DFT results

With GGA-PBEsol, we obtain for GeSi2O6 (C2) (+0.8% uniaxial strain along [001]) a longest distance from Si to its first shell of neighbours of 1.642 Å and a mean transverse strain of -0.184 %.

Calculations on Ga3AlSbPAs2 (Pm) with GGA-PBEsol yield a lattice constant a of 5.707 Å, a lattice constant b of 4.049 Å, a lattice constant c of 8.104 Å, a density of 4.777 g/cm³, a mean distance to the nearest neighbour of 2.435 Å and a β of the conventional cell of 90.06 °.

Calculations on Ru2Ge3 (P-4c2) (+0.75% biaxial strain in the (001) plane) with DFT-LDA (remark: doubtful: the gap is so narrow that the bands may be inverted) yield a hole mass (harmonic mean over directions) of 0.282 m_e.

Calculations on cubic silicon nitride (P = 6 GPa) with HSE06@PBE yield a computed band gap of 4.83 eV. When Si3N4 (c (cubic), Fd-3m) at ambient pressure is measured, the band gap is 4.8 eV.

Calculations on Al₆PAs₃Sb₂ (P3m1) with GGA-PBE yield an elastic constant C13 of 29.17 GPa, an elastic constant C33 of 131.4 GPa, an elastic constant C44 of 28.36 GPa, a Poisson's ratio (Hill average) of 0.260, a Vickers hardness (empirical estimate) of 5.273 GPa and a longitudinal speed of sound in a polycrystal of 5.444 km/s.

With GGA-PBE, we obtain for ZrTi₂Sr₃O₉ (P4/mmm) a formation energy of -3.16 eV per atom.

With r²SCAN, we obtain for CaSnGe2 (P4/mmm) a density of states within about 0.2 eV of the Fermi level of 0.409 states/eV per atom.

With GGA-PBEsol, we obtain for zinc-blende gallium nitride (F4̄3m) (biaxially strained by +2.4% in the (001) plane, cell otherwise fixed) (remark: without LO-TO splitting) a highest zone-center phonon frequency of 498 cm⁻¹. When unstrained GaN (F-43m) is measured, the highest zone-centre phonon is 552 cm⁻¹.

With GGA-PBEsol, we obtain for AlGaCu₂O₄ (P3̄m1) a lattice constant a of 2.912 Å, a lattice constant c of 11.37 Å, a density of 5.726 g/cm³, a mean distance to the nearest neighbour of 1.875 Å, a shortest distance from O to its first shell of neighbours of 1.848 Å and a longest distance from O to its first shell of neighbours of 1.974 Å.

Calculations on ScYLa₂O₆ (P3m1) with GGA-PBEsol yield a mean electron effective mass of 1.27 electron masses.

With GGA-PBEsol, we obtain for ordered Ge₀.₉Si₀.₁ (I4̄m2) (remark: doubtful: the gap is so narrow that the bands may be inverted) a mean electron effective mass of 0.01 electron masses.

With r²SCAN, we obtain for Cu₃CoW₂Ti₂ (I4mm) a density of states within about 0.2 eV of the Fermi level of 0.769 states/eV per atom.

With MACE-MPA-0 (machine-learned potential), we obtain for Ni₅Pd₄Fe₂Mn (Pmm2) a shear modulus (Hill average) of 81.24 GPa, a Young's modulus (Hill average) of 210.8 GPa, a Poisson's ratio (Hill average) of 0.297, a longitudinal speed of sound in a polycrystal of 5.467 km/s, a transverse speed of sound in a polycrystal of 2.936 km/s and an elastic Debye temperature of 415.0 K.

Calculations on SnScSe₂I (I4̄m2) with GGA-PBEsol yield a shear modulus (Hill average) of 12.28 GPa, a Young's modulus (Hill average) of 33.52 GPa, an elastic constant C11 of 52.82 GPa, an elastic constant C12 of 37.67 GPa and an elastic constant C13 of 29.04 GPa.

Calculations on Pt₃MgO₆ (Cmmm) with rev-vdW-DF2 (remark: doubtful: it includes the strain energy of another functional's geometry) yield a formation energy of -1.15 eV per atom.

With GGA-PBEsol, we obtain for HfZrSr₂O₆ (P4mm) a volume of 14.0 Å³ per atom.

With GGA-PBE, we obtain for NbC (P63/mmc) (on the lattice of NbN) a computed band gap of 0.00 eV. As measured, unstrained NbC (Fm-3m) has a band gap of 0 eV (a metal, no gap).

Calculations on Sn₄Ag₃Au₂Co₃ (P2/m) with GGA-PBEsol yield a computed band gap of 0.00 eV.

Calculations on zinc-blende aluminum nitride ((111) biaxial strain, ε = +2%) with MEAM (force field) (remark: without LO-TO splitting) yield a highest zone-center phonon frequency of 774 cm⁻¹. Experiment gives AlN (F-43m) a highest zone-centre phonon of 646 cm⁻¹ (film, infrared spectroscopic ellipsometry).

With GGA-PBE, we obtain for Mg2SSe (P3m1) a formation energy of -1.34 eV per atom.

Calculations on NiAs-type vanadium monosulfide with GGA-PBE yield a density of states within about 0.4 eV of the Fermi level of 0.732 states/eV per atom.

Calculations on InAl2P3 (Imm2) with MACE-MPA-0 (machine-learned potential) yield a volume of 22.5 Å³ per atom.

Calculations on ordered InTe₀.₅S₀.₅ (Ima2) (biaxially strained by +2.4% in the (001) plane, cell otherwise fixed) with GGA-PBEsol yield a mean distance to the nearest neighbour of 2.812 Å, a shortest distance from Te to its first shell of neighbours of 2.830 Å and a longest distance from Te to its first shell of neighbours of 2.830 Å.

With SevenNet-0 (machine-learned potential), we obtain for ordered Ga₀.₅Al₀.₅N (P3m1) a volume of 11.2 Å³ per atom.

Calculations on CdHgZnSe3 (P3m1) with GGA-PBEsol (remark: doubtful) yield a shear modulus (Hill average) of 16.76 GPa, a Young's modulus (Hill average) of 45.62 GPa, an elastic constant C11 of 78.33 GPa, an elastic constant C12 of 42.31 GPa, an elastic constant C13 of 39.30 GPa and an elastic constant C33 of 94.59 GPa.

Calculations on Pt5S7Se3 (P3m1) (+0.8% uniaxial strain along [1-100]) with rev-vdW-DF2 yield a lattice constant a of 3.657 Å, a lattice constant c of 24.68 Å, a density of 8.390 g/cm³, a mean distance to the nearest neighbour of 2.442 Å, a shortest distance from S to its first shell of neighbours of 2.416 Å and a longest distance from S to its first shell of neighbours of 2.433 Å.

With GGA-PBEsol, we obtain for ordered Sn₀.₄Ge₀.₂Si₀.₄ (R3m) ((0001) biaxial strain, ε = +1%) a density of states within about 0.2 eV of the Fermi level of 0.041 states/eV per atom, an energy relative to the unstrained cell of 2.123 meV/atom and a mean in-plane stress, positive in tension of 1.356 GPa.

Calculations on MoNi (P4/mmm) (same cell size and shape as NiCu) with GGA-PBEsol yield a mean distance to the nearest neighbour of 2.464 Å and a mean distance from the Mo site to its 12 nearest neighbours of 2.479 Å.

Calculations on ZnCr2Se4 (Fd-3m) with GGA-PBE (remark: doubtful: so small a gap may close between the k-points) yield a computed band gap of 0.09 eV. Experimentally, it has an optical gap of 1.3 eV (spinel, 298 K).

Calculations on a sheet of ReSSe with WC yield a density of states within about 0.2 eV of the Fermi level of 0.699 states/eV per atom.

Calculations on CuGaInO₄ (R3m) with CHGNet 0.3.0 (machine-learned potential) yield a volume of 12.0 Å³ per atom.

Calculations on Pb₂SnS₃ (Immm) ((001) biaxial strain, ε = +1.5%) with GGA-PBEsol yield a longest distance from Pb to its first shell of neighbours of 2.970 Å and a strain normal to the (001) plane of -1.126 %.